Calculated properties

Calculations on GaAlIn2NAs3 (space group Pmm2) with PET-OMAD-S (machine-learned potential) yield a V/N of 21.9 Å³/atom.

Calculations on Ni3Sn (space group I4/mmm) with CHGNet 0.3.0 (machine-learned potential) yield a V/N of 12.9 Å³/atom. Experiment gives Ni3Sn (Fm-3m) a volume of 13.37 Å³/atom (diffraction).

With HISS, we obtain for Ag2Au2Al (space group C2/m) a V/N of 17.0 Å³/atom.

Calculations on Rh5Ni (space group P4/mmm) (-2% strain applied along the [001] axis) with AM05 yield a V/N of 12.8 Å³/atom.

With DFT (PBEsol), we obtain for Mg2YSi2 (space group P4/mmm) (-1.6% biaxial strain parallel to (001)) a V/N of 19.3 Å³/atom.

Calculations on Mg2HfZrN4 (space group P2/m) (+2.4% biaxial strain parallel to (010)) with DFT (PBEsol) yield a V/N of 11.7 Å³/atom.

With rMS-RPBEl, we obtain for PdNiP (space group P-62m) a V/N of 12.4 Å³/atom.

With DFT (r2SCAN), we obtain for scheelite-type SrMoO4 (space group I41/a) a V/N of 14.7 Å³/atom. As measured, SrMoO4 (I41/a) has a volume of 14.55 Å³/atom (diffraction).

With DFT (r2SCAN), we obtain for CsCo2P2 (space group I4/mmm) (+0.8% strain applied along the [001] axis) a V/N of 19.8 Å³/atom.

Calculations on RbAlAsH (space group P3m1) with PET-OMat-S (machine-learned potential) yield a V/N of 23.7 Å³/atom.

Calculations on MgSe (space group R3m) with DFT (PBEsol) yield a V/N of 26.2 Å³/atom.

With hybrid DFT (HSE06), we obtain for AlPd2 (space group I4/mmm) a V/N of 14.4 Å³/atom.